Simulation summary

compound; symmetry; expt.; theory; remark; calculated VBM–CBM gap [eV]
alpha-gallium germanium telluride; -; -; HSE06; -; 0.89
Gd(C₆H₄O₃N)(SO₄)·2H₂O; P1̄, triclinic; -; HSE06; -; 4.02
Sn₃Ba₄O₁₀; Cmce, orthorhombic; -; r2SCANh; -; 4.63
CuPt₇; Fm3̄m, cubic; -; r2SCAN; -; 0.00
Al2Se3; R-3c; Al2Se3 (defect wurtzite, P63mc): band gap 3.1 eV (300 K); HSE06; -; 2.12
olivine-type Mn2SiS4; Pnma; -; r2SCAN; -; 1.44
GaCdAgTe₃; Cm, monoclinic; -; G0W0 with spin-orbit coupling; -; 0.73
LiCaAlN2; P21/c; -; HSE06; -; 4.02
Zn₃MgS₄; P4̄3m, cubic; Zn0.75Mg0.25S (alloy, P63mc): band gap 3.95 eV (film, 300 K, optical transmission); HSE06; -; 3.51
ZrHf₂N₄; Cmcm, orthorhombic; -; HSE06; -; 0.74
TaCuO₃; R3̄c, rhombohedral; band gap 2.23 eV (powder, diffuse reflectance); r2SCAN+U; -; 1.58
Al₂SiTe; Pna2₁, orthorhombic; -; HSE06; -; 1.63
YRbTe₂; P6₃/mmc, hexagonal; -; HSE06; -; 2.09
Ca₂Cs₃I₂Br₅; I4/mmm, tetragonal; -; HSE06; -; 5.24
CdPo (cadmium polonide); F4̄3m, cubic; -; HSE06; without spin-orbit coupling; 0.18
AlInSb₂; P4̄m2, tetragonal; -; HSE06; -; 1.20
SnCa₂Cl₆; P3̄1m, trigonal; -; HSE06; -; 4.47
SrNaAsS₄; Ama2, orthorhombic; -; HSE06; -; 2.75
AlSe; R3m; -; HSE06; -; 1.86
Pd₂Ni; I4/mmm, tetragonal; -; r2SCAN; -; 0.00
IrFeO₄; Cmmm, orthorhombic; -; r2SCAN; -; 0.00
SrNb₂O₆ (strontium metaniobate); C2/c, monoclinic; SrNb2O6 (P21/c): band gap 4.18 eV (powder, UV-vis diffuse reflectance absorption edge); G0W0 with spin-orbit coupling; -; 4.98
Cr₂Hf; Fd3̄m, cubic; -; r2SCAN; -; 0.00
HgCu₂GeSe₃S; Cm, monoclinic; -; HSE06; -; 0.65
MgCdSe2; P-4m2; -; an optimally tuned hybrid with spin-orbit coupling; -; 3.12
Ti2AuN; P63/mmc; -; r2SCAN; -; 0.00
juangodoyite Na₂CuC₂O₆; -; -; HSE06; -; 3.74
MgEu₂H₆; P3̄m1, trigonal; -; HSE06; -; 1.79
beta-indium(II) selenide; -; band gap 1.28 eV; r2SCAN+rVV10; -; 0.85
Bi₄Na₂O₇; C2/c, monoclinic; -; HSE06; -; 3.79
MgGa2GeN4; I-42m; -; r2SCAN; -; 2.62
Al₃AgAs₂Te₂; P4̄m2, tetragonal; -; HSE06; -; 1.53